| crystal | symmetry | case | theory | remark | result | experiment |
|---|---|---|---|---|---|---|
| MoW4N5 | Amm2, orthorhombic | uniaxially strained by +2% along [010], zero transverse strain | CHGNet 0.3.0 (machine-learned potential) | - | E_strained − E_unstrained 6.454 meV per atom; stress along the uniaxial loading direction (positive for tension) 9.183 GPa | - |
| GeSi2 | P3m1, trigonal | -2.4% biaxial strain parallel to (11-20) | Tersoff (force field) | without LO-TO splitting | top zone-centre optical mode 544 cm-1 | - |
| vacancy-ordered double perovskite Cs2TeCl6 | Fm-3m | -1.5% uniaxial strain along [110] | PBEsol | - | ε(0) 7.5 | - |
| low quartz (SiO2) | - | -0.5% biaxial strain parallel to (0001) | PBE | without LO-TO splitting | top zone-centre optical mode 1127 cm-1 | unstrained SiO2 (P3221): highest zone-centre phonon = 1157 cm⁻¹ (1.5 K, infrared reflectivity fit) |
| half-Heusler ScPdSb | F-43m | +2.25% biaxial strain in the (110) plane, other dimensions held | PBE | without LO-TO splitting | top zone-centre optical mode 188 cm-1 | - |
| Ga2NSb | P-4m2, tetragonal | - | PBEsol | - | calculated density 6.218 g/cc; nearest-neighbor distance averaged over all atoms 2.225 angstrom; a-axis length 3.125 angstrom; unit-cell parameter c 7.528 angstrom; average distance from the Sb site to its 4 nearest neighbors 3.014 angstrom | - |
| GaSbBr | P-3m1 | - | PBE+D3(BJ) | - | computed band-gap energy 0.00 eV | - |
| Sc4IrCuZn2 | R-3m | - | PBEsol | - | mean density of states in a window of roughly ±0.2 eV centred on E_F 0.548 states/eV per atom | - |
| NbHf5N6 | P-3m1, trigonal | -1% biaxial strain parallel to (0001) | PBEsol | - | mean density of states in a window of roughly ±0.4 eV centred on E_F 0.314 states/eV per atom | - |
| Re2Mo2S5Se3 | Pm, monoclinic | +1.6% uniaxial strain parallel to [010] | PBE+D3(BJ) | - | V/N 18.0 Å³ per atom | - |
| InSbTe3 | C2/m, monoclinic | in the unit cell of BiSbTe3 | PBE+D3(BJ) | - | nearest-neighbor distance averaged over all atoms 2.906 angstrom; average distance from the In site to its 5 nearest neighbors 3.039 angstrom | - |
| AlGa5N6 | P3m1, trigonal | -1% uniaxial strain parallel to [11-20] | GFN1-xTB (tight binding) | - | V/N 12.8 Å³ per atom | - |
| trigonal Mg3Sb2 | - | -0.5% biaxial strain parallel to (11-20) | PET-OMat-S (machine-learned potential) | - | V/N 26.4 Å³ per atom | unstrained Mg3Sb2 (P-3m1): volume = 26.18 Å³/atom (diffraction) |
| Zn2CdO3 | Imm2, orthorhombic | +0.75% biaxial strain parallel to (001) | r2SCAN | - | V/N 13.1 Å³ per atom | - |
| Fe3Ni4 | C2/m | - | r2SCAN | - | net magnetization 1.64 μ_B/atom | - |
| Re4S2SeTe5 | P3m1, trigonal | - | LDA | - | computed band-gap energy 0.00 eV | - |
| Si2As2O | Cmc21, orthorhombic | - | PBEsol | - | m_e* 0.37 mₑ | - |
| Sn3TiMg2O10 | Cm, monoclinic | - | MACE-MPA-0 (machine-learned potential) | - | V/N 13.0 Å³ per atom | - |
| GaInSc2Cd2O8 | C2/m, monoclinic | -3% biaxial strain in (010), no Poisson relaxation | HSEsol | - | computed smallest valence-to-conduction band gap at the same k-point 3.483 eV | - |
| Mo3WS6Se2 | Pm, monoclinic | - | r2SCAN+D3(BJ) | - | distance from selenium to the closest atom in its first coordination shell 2.521 angstrom; largest Se–ligand distance in the first coordination shell 2.528 angstrom | - |
| ZnMg5S6 | Cmmm, orthorhombic | - | PBE+D4 | doubtful | m_e* 0.37 mₑ | - |
| LuAgMnO4 | Pbcm | - | r2SCAN | - | computed band gap on the k-point mesh, which may exceed the true gap (0 if below 0.1 eV) 0.00 eV | - |
| Ni3Ru2Ta2Si8 | R3m, rhombohedral | +0.5% biaxial strain parallel to (0001) | MACE-MPA-0 (machine-learned potential) | - | E_strained − E_unstrained 0.291 meV per atom; half-trace of the in-plane stress tensor (compression negative) 0.608 GPa | - |
| TiZrN2 | R-3m, rhombohedral | +3% biaxial strain parallel to (0001) | PET-OMAD-S (machine-learned potential) | - | V/N 10.9 Å³ per atom | - |